Simulation summary

r2SCAN meta-GGA predicts that SrFeHgGa2 (P4/mmm) (remark: not the ground state; doubtful) has a calculated bandgap of 0.00 eV.
HSE06+D3 gives BClBrI (P2_1/m) ((010)-plane biaxial strain: +1%, cell clamped out of plane) a calculated bandgap of 4.57 eV.
B3PW91 gives scheelite-type barium molybdate (I4_1/a) (-3% (001) biaxial strain) a calculated bandgap of 6.07 eV. Experimentally, BaMoO4 (I41/a) has an optical gap of 4.43 eV (at an unstated temperature, by optical absorption, on a single crystal).
HSE06 hybrid DFT predicts that BaSiOSe2 (P2_12_12_1) has a calculated bandgap of 4.16 eV.
r2SCAN meta-GGA predicts that Ba2TlNbO6 (C2/m) has a calculated bandgap of 2.53 eV.
evGW0@r2SCAN predicts that Ti4Co3IrP4 (P-43m) (at the lattice parameters of Ti4Co3IrAs4) has a calculated bandgap of 1.49 eV.
HSE06 hybrid DFT predicts that AlVCl4I2 (C2/m) has a calculated bandgap of 2.32 eV.
HSE06 hybrid DFT gives chalcopyrite ZnSnP2 (I-42d) (+1% biaxial strain in the (110) plane) a calculated bandgap of 1.57 eV. Experiment gives ZnSnP2 (chalcopyrite, I-42d) a band gap of 1.45 eV (300 K, direct, undoped).
HSE06 hybrid DFT predicts that ordered YTa0.5Nb0.5Pb (P-4m2) has a calculated bandgap of 0.00 eV.
HSE06 hybrid DFT gives NbZr2Ru4Ge2Si2 (Immm) a calculated bandgap of 0.00 eV.
HISS gives C6Al2Cl10N2S4 (P-1) (at 3 GPa) a calculated bandgap of 1.76 eV.
DFT (PBEsol) predicts that Pb3Mg2Se5 (R-3m) (-1% biaxial strain in the (11-20) plane) has a calculated bandgap of 0.17 eV.
r2SCAN+D3(BJ) gives demicheleite-(Br) (bismuth sulfobromide) (+2.4% (010) biaxial strain) a calculated bandgap of 2.40 eV. In experiments on unstrained BiSBr (SbSI type, Pnma), the band gap is 1.88 eV.
QSGW predicts that KYHfTiO6 (F-43m) (at 4 GPa) has a calculated bandgap of 4.93 eV.
OFR2 gives RuAl5 (P4/mmm) a calculated bandgap of 0.00 eV.
HSE06 hybrid DFT gives Ca2PdAu3In2 (P3m1) (at 4 GPa) a calculated bandgap of 0.00 eV.